ScIn3AlN5 in R3m, +2% uniaxial strain along [1-100] | DD-RSH-CAM | calculated minimum direct band gap 1.571 eV
B20 RuGe in P213 | rSCAN | calculated minimum direct band gap 0.279 eV; vs experiment: band gap = 0.15 eV (B20 cubic, ceramic, electrical resistivity)